Calculated properties

| formula | space group | case | functional | remark | highest-frequency Γ mode without LO–TO splitting [cm⁻¹] | observed |
|---|---|---|---|---|---|---|
| 1T-tantalum disulphide | - | uniaxially strained by -0.5% along [1-100] | LDA | without LO-TO splitting | 384 | unstrained TaS2 (2H, P63/mmc): highest zone-centre phonon = 400 cm⁻¹ (Raman spectroscopy) |
| LaOPZn | P4/nmm, #129 | (100) plane strained biaxially by +0.5% | PBE | without LO-TO splitting | 434 | - |